LaCuSe$_2$ (space group P6$_3$/mmc)
functional: r2SCAN
formation energy: -1.37 eV/atom

Zr$_4$VO$_3$N$_2$ (space group R$\bar{3}$m)
functional: PBEsol
formation energy: -2.18 eV/atom

Fe6InSi (space group P-6m2)
functional: PET-OMat-S (machine-learned potential)
formation energy: 0.00 eV/atom

Li$_2$RhGa (space group F$\bar{4}$3m), +2.4% biaxial strain in the (001) plane
functional: PBEsol
density: 5.785 g/cm³
mean distance to the nearest neighbour: 2.592 Å
shortest distance from Li to its first shell of neighbours: 2.592 Å
longest distance from Li to its first shell of neighbours: 2.592 Å
strain normal to the (001) plane: -2.799 %

Hf2MoIn (space group P4/mmm)
functional: OFR2
volume: 19.5 Å³/atom

ZnMgSe$_2$ (space group P1)
functional: HSE06
energy relative to the Pmc21 order: 1.856 meV/atom

calcium metaborate (CaB$_2$O$_4$) (space group Cccm)
functional: r2SCAN-L
median energy of the optical transitions: 13.37 eV

Rb$_2$AgCoCl$_6$ (space group P$\bar{3}$m1)
functional: PET-OMat-S (machine-learned potential)
lowest optical phonon at the zone centre (negative if imaginary): 28.15 cm⁻¹

Lu4CSeS (space group Imma)
functional: WC
remark: doubtful: it includes the strain energy of another functional's geometry
formation energy: -1.21 eV/atom

Ta$_3$Nb$_4$Fe (space group P4/mmm), spins alternating (001) planes
functional: r2SCAN
density of states within about 0.4 eV of the Fermi level: 1.054 states/eV per atom
largest spin moment on one atom: 1.881 μB

lutetium orthoarsenate (LuAsO$_4$) (space group I4$_1$/amd)
functional: N12
formation energy: -2.38 eV/atom

Zr$_4$RuRh (space group P4/mmm)
functional: MS-B86bl
computed band gap: 0.00 eV

SiC$_2$N$_4$ (space group Pn$\bar{3}$m)
functional: HSE06
lattice constant a: 6.635 Å
density: 1.229 g/cm³
mean distance to the nearest neighbour: 1.267 Å
shortest distance from C to its first shell of neighbours: 1.199 Å
longest distance from C to its first shell of neighbours: 1.199 Å

PtAg6 (space group I4/mmm)
functional: PET-OMat-S (machine-learned potential)
elastic constant C44: 40.23 GPa
Poisson's ratio (Hill average): 0.374
longitudinal speed of sound in a polycrystal: 3.474 km/s
transverse speed of sound in a polycrystal: 1.557 km/s
elastic Debye temperature: 201.9 K

Sr2Au3AlPb4 (space group P-4m2), on the lattice of Sr2Au3AlGe4
functional: PBEsol
density of states within about 0.2 eV of the Fermi level: 0.322 states/eV per atom

Mg$_4$Pd$_3$In (space group P4/mmm), +2.4% uniaxial strain along [001], other dimensions held
functional: HLE17
density of states within about 0.2 eV of the Fermi level: 0.308 states/eV per atom

LuScO3 (space group R3m)
functional: PBEsol
elastic Debye temperature: 429.6 K

Nb2Ti3N5 (space group P-6m2)
functional: r2SCAN
volume: 10.3 Å³/atom

Co$_2$NiCu (space group P2$_1$/m)
functional: BEEF-vdW
net magnetic moment: 0.93 μB/atom

TmCd$_3$ (space group Pm$\bar{3}$m)
functional: PBEsol
volume: 23.3 Å³/atom
experimental value: TmCd3 (Cmcm): volume 22.60 Å³/atom (diffraction)

Sr2PtHg (space group R3m)
functional: r2SCAN
remark: doubtful
mean Fermi velocity: 5.282 10⁵ m/s

Fe$_3$Se (space group Cmcm)
functional: HSE06
volume: 15.2 Å³/atom

Ru3Ge (space group Fm-3m)
functional: HSE03
density of states within about 0.2 eV of the Fermi level: 0.472 states/eV per atom
spin polarisation near the Fermi level: 68.90 %
largest spin moment on one atom: 2.164 μB

CsTiSe$_2$ (space group C2/c), -3% biaxial strain in the (100) plane, other dimensions held
functional: r2SCAN
net magnetic moment: 0.25 μB/atom